Calculated properties

formula; symmetry; system; method; remark; result; measured
trigonal Hf2Ti3NbN6; P-3m1; -; DFT (LDA); doubtful: it includes the strain energy of another functional's geometry; formation enthalpy -2.04 eV atom⁻¹; -
trigonal Hf2SnSe6; P-3m1; -; HSE06+D3(BJ); -; calculated minimum direct band gap 1.707 eV; -
tetragonal Rh5Au; P4/mmm; -; DFT-PBEsol; -; density of states N(E) averaged over approximately EF ± 0.2 eV 1.382 states/eV per atom; -
orthorhombic Cu2NiSiSe4; Fmm2; -; SevenNet-0 (machine-learned potential); -; θD from the mean sound velocity 222.7 K; -
rhombohedral ordered Cd0.4Zn0.6S0.6Te0.4; R3m; -; DFT-PBEsol; -; cell volume per atom 24.7 A^3/atom; -
rhombohedral CoNiGe4; R-3m; at 5 GPa; DFT-PBEsol; without LO-TO splitting; highest optical phonon frequency at Γ 264 cm^-1; -
tetragonal ScTiIrGa; P4mm; -; hybrid DFT (HSE06); -; formation enthalpy -0.80 eV atom⁻¹; -
rhombohedral ordered ZnAl1.5Ga0.5O4; R-3m; -; MACE-MPA-0 (machine-learned potential); -; formation enthalpy -2.56 eV atom⁻¹; -
YAlWO6; P312; -; DFT (r2SCAN); without LO-TO splitting; highest optical phonon frequency at Γ 828 cm^-1; -
HfZr2; P6/mmm; -; DFT-PBEsol; -; "density of states N(E) averaged over approximately EF ± 0.2 eV 0.764 states/eV per atom; Fermi velocity averaged over the Fermi surface 3.761 10⁵ m/s; free-carrier plasma energy averaged over all directions 4.084 eV; ab-plane unscreened plasma frequency 3.955 eV; ωp ∥ c 4.330 eV; direction-averaged ρλ 13.90 10⁻¹⁶ Ω m²"; -
cubic Ti3CrN4; Pm-3m; -; DFT-PBEsol; -; magnetization M 0.29 Bohr magnetons per atom; -
trigonal TiSn2Se6; P-31m; -; PBEsol+DMFT; -; "max. long-lived d moment (PM state) 0.053 μ_B; largest instantaneous d-shell magnetic moment 1.414 μ_B; quasiparticle mass enhancement factor m*/mb 1.059"; -
tetragonal lithium perrhenate (LiReO4); I-4; -; MACE-MPA-0 (machine-learned potential); doubtful; "shear modulus (VRH average) 5.27 GPa; Young's modulus (Voigt–Reuss–Hill average) 14.74 GPa; Poisson's ratio from the Hill-averaged bulk and shear moduli 0.400; longitudinal sound velocity vl (polycrystalline) 3.430 km/s; shear sound speed (polycrystalline) 1.402 km/s; θD from the mean sound velocity 158.3 K"; -
hexagonal calcium monophosphide (CaP); P-6m2; -; PET-OMat-S (machine-learned potential); -; "lattice thermal conductivity at 300 K, averaged over x, y and z 5.044 W/m-K; κ_lat ⊥ c at 300 K 5.541 W/m-K; κL,c(300 K) 4.050 W/m-K; κl,avg (300 K, no isotope scattering) 5.111 W/m-K"; -
WZ gallium arsenide; -; (11-20) in-plane biaxial strain of -1.5%; DFT-PBEsol; without LO-TO splitting; highest optical phonon frequency at Γ 271 cm^-1; GaAs (P63mc): highest zone-centre phonon = 267 cm⁻¹ (nanostructure, Raman scattering at room temperature)
ScCo3B2; P6/mmm; +3% uniaxial strain along [11-20]; DFT (r2SCAN); -; "lattice constant c 2.865 angstrom; calculated density 6.633 g/cm³; mean nearest-neighbour (NN) spacing 2.153 angstrom; shortest bond length from Co to its first coordination sphere 2.017 angstrom; maximum first-shell bond length around cobalt 2.028 angstrom; ⟨ε⊥⟩ -0.816 %"; unstrained ScCo3B2 (P6/mmm): c = 2.977 Å (298 K)